DFT results

When CuBC4N4 in P-43m (-1.2% biaxial strain in the (111) plane) is calculated with GGA-PBEsol (remark: without LO-TO splitting), the highest-frequency Γ mode without LO–TO splitting is 2272 1/cm. When hexagonal Mo6As5P in P-62m, no. 189 is calculated with WC, the E_f is -0.35 eV per atom. When trigonal ScTlSnBr6 in P312, no. 149 (uniaxial strain ∥ [1-100]: +0.75%) is calculated with r²SCAN, the volume is 36.4 Å³/atom. We ran GGA-PBEsol on tetragonal InBSb2 in P-4m2, no. 115 and found that its elastic stiffness c33 is 97.49 GPa, its elastic stiffness c44 is 29.80 GPa, its Poisson's ratio (Voigt–Reuss–Hill average) is 0.328, its estimated Vickers hardness (empirical correlation) is 3.686 GPa, its aggregate compressional wave velocity VP is 3.966 km/s and its vt (polycrystal) is 2.007 km/s. When t-LaVO4 (at a pressure of 1.5 GPa) is calculated with r²SCAN, the calculated direct band gap is 3.487 eV. Measurements on unstrained GaSe (P63/mmc) find a volume of 24.24 Å³/atom (diffraction). When 2H β-GaSe ((10-10) biaxial strain, ε = +2%) is calculated with r²SCAN+D3(BJ), the volume is 25.4 Å³/atom. We ran GGA-PBEsol on InNiF6 in R-3 (-1.5% uniaxial strain along [0001]) and found that its net spin moment is 0.12 μB/atom. Experimentally, unstrained SrWO4 (tetragonal, I41/a) has a = 5.4, c = 11.9 Å and a density of 6.372 g/cm³ (X-ray). When scheelite-type SrWO4 (uniaxial strain ∥ [110]: +1.5%) is calculated with r²SCAN, the c lattice constant is 11.88 Å, the D_calc is 6.291 g/cm^3, the average nearest-neighbor distance ⟨dNN⟩ is 1.917 Å, the shortest W nearest-neighbour distance is 1.785 Å, the d_max from W to its first coordination shell is 1.788 Å and the average transverse strain is -0.438 %.